DFT results

Cu2 P2 U1 [P3̄m1] ((101̄0)-plane biaxial strain: +0.75%) was studied in TM, where its density of states within about 0.2 eV of the Fermi level equals 0.518 states/eV per atom, its spin polarisation near the Fermi level equals 98.78 % and its largest spin moment on one atom equals 1.980 μB. Measurements on unstrained Cu2 P2 U1 (P-3m1) find an ordered moment of 2 μB (for U).
Cu1 In2 O6 Pt1 [R3] (using the CuBi₂PtO₆ cell parameters) was studied in PBEsol, where its density of states within about 0.2 eV of the Fermi level equals 0.465 states/eV per atom, its spin polarisation near the Fermi level equals -82.61 % and its largest spin moment on one atom equals 0.470 μB.
Within r2SCAN, C1 Mo2 P2 Sr2 [C2/m] ((100)-plane biaxial strain: +2%, cell clamped out of plane) is found to have a density of states within about 0.2 eV of the Fermi level of 0.676 states/eV per atom, an energy relative to the unstrained cell of 7.777 meV/atom and a mean in-plane stress, positive in tension of 2.988 GPa.
Co1 Sn1 Zn2 [P6₃/mmc] was studied in r2SCAN, where its density of states within about 0.2 eV of the Fermi level equals 0.339 states/eV per atom.
NbRuMo6 [P4/mmm] was studied in PBEsol, where its density of states within about 0.2 eV of the Fermi level equals 0.875 states/eV per atom.
RhSi2 [Fm-3m] was studied in PBEsol, where its density of states within about 0.2 eV of the Fermi level equals 0.334 states/eV per atom, its mean Fermi velocity equals 8.249 10⁵ m/s, its shear modulus (Hill average) equals 19.36 GPa, its Young's modulus (Hill average) equals 55.99 GPa, its elastic constant C11 equals 186.9 GPa and its elastic constant C12 equals 167.2 GPa.
Within BEEF-vdW, Al4 Cu2 Ni1 [Cmmm] (using the IrCu₂Al₄ cell parameters) is found to have a density of states within about 0.2 eV of the Fermi level of 0.209 states/eV per atom, a shear modulus (Hill average) of 62.86 GPa, a Young's modulus (Hill average) of 154.6 GPa, a Poisson's ratio (Hill average) of 0.229, a longitudinal speed of sound in a polycrystal of 6.163 km/s and a transverse speed of sound in a polycrystal of 3.652 km/s.
Within TASK, Co2 In3 Zr3 [P6̄2m] is found to have a density of states within about 0.2 eV of the Fermi level of 0.469 states/eV per atom.
Au1 Ca2 Pt1 [Amm2] ([100] axis strained uniaxially by +2.4%) was studied in r2SCAN+SOC, where its density of states within about 0.2 eV of the Fermi level equals 0.353 states/eV per atom, its mean Fermi velocity equals 6.655 10⁵ m/s and its uniaxial stress, positive in tension equals 1.279 GPa.
Within BLYP, Ba2 Ca1 O6 Ta1 [C2/m] ((001)-plane biaxial strain: +1%, cell clamped out of plane) is found to have a density of states within about 0.2 eV of the Fermi level of 0.936 states/eV per atom.
Pd2CuGa [P4/mmm] was studied in MGGAC, where its density of states within about 0.2 eV of the Fermi level equals 0.188 states/eV per atom and its mean Fermi velocity equals 6.355 10⁵ m/s.
Within rVV10, Se2 Sn1 Te4 W2 [P3m1] is found to have a density of states within about 0.2 eV of the Fermi level of 0.261 states/eV per atom.
Within PBEsol, ScCuZnAl [F-43m] is found to have a density of states within about 0.2 eV of the Fermi level of 0.286 states/eV per atom, a mean Fermi velocity of 8.103 10⁵ m/s, a shear modulus (Hill average) of 52.35 GPa, a Young's modulus (Hill average) of 135.1 GPa, an elastic constant C11 of 146.7 GPa and an elastic constant C12 of 87.32 GPa.
Within WC, In1 Nb8 [I4/mmm] is found to have a density of states within about 0.2 eV of the Fermi level of 1.089 states/eV per atom.
Mo5 Ni2 Rh3 [Cm] (under 10 GPa) was studied in r2SCAN, where its density of states within about 0.2 eV of the Fermi level equals 0.848 states/eV per atom.
Within AM05, FeCo3 [P63/mmc] is found to have a density of states within about 0.2 eV of the Fermi level of 1.198 states/eV per atom, a spin polarisation near the Fermi level of -71.69 % and a largest spin moment on one atom of 2.538 μB.